Computed values

compound & space group & method & remark & formation enthalpy [eV/atom] & experimental value \\
\hline
α-manganese telluride & - & SevenNet-l3i5 (machine-learned potential) & not the ground state & -0.13 & formation enthalpy = -109 kJ/mol (at 298 K, from electromotive forces at 300–450 K) \\
monoclinic CoFe₂Mn & #10 & r2SCAN & doubtful: it includes the strain energy of another functional's geometry & 0.02 & - \\
monoclinic Nb₂Ta₄AsPC₄ & #8 & r2SCAN & - & -0.26 & - \\
orthorhombic PtRhRu₂ & #25 & PBEsol & - & 0.06 & - \\
Hg4ZnS5 & R3m & PBE & - & -0.26 & - \\
Ti5NbN6 & P-3m1 & rev-vdW-DF2 & doubtful: it includes the strain energy of another functional's geometry & -1.88 & - \\
anticotunnite rubidium sulfide & - & PBE+D3 & doubtful: it includes the strain energy of another functional's geometry & -1.29 & Rb2S (Fm-3m): formation enthalpy = -1.25 eV/atom (298 K, thermochemical tables) \\
monoclinic Bi₂Cd₂O₄BrCl & #6 & r2SCAN+D3(BJ)-ATM & - & -1.38 & - \\
hexagonal GaCdY₃S₇ & #173 & PBEsol & - & -1.56 & - \\
monoclinic Au₂RbCs₅Ge₈ & #6 & PBEsol & - & -0.29 & - \\
tetragonal IrLaSi₃ & #107 & r2SCAN & doubtful: it includes the strain energy of another functional's geometry & -0.90 & - \\
monoclinic Zn₄Mg₄TeSe₇ & #6 & PBE & - & -0.91 & - \\
orthorhombic Sn₂Au₂NiAg & #63 & PBE & - & -0.08 & - \\
trigonal Ag₆Sc₃Na₃AsP₅ & #143 & PBE & - & -0.55 & - \\
orthorhombic Bi₂HgBa₂ & #72 & MACE-MPA-0 (machine-learned potential) & - & -0.73 & - \\
tetragonal InP (indium phosphide) & #129 & PBE+D3(BJ) & - & 0.11 & InP (F-43m): formation enthalpy = -88.7 kJ/mol (298 K) \\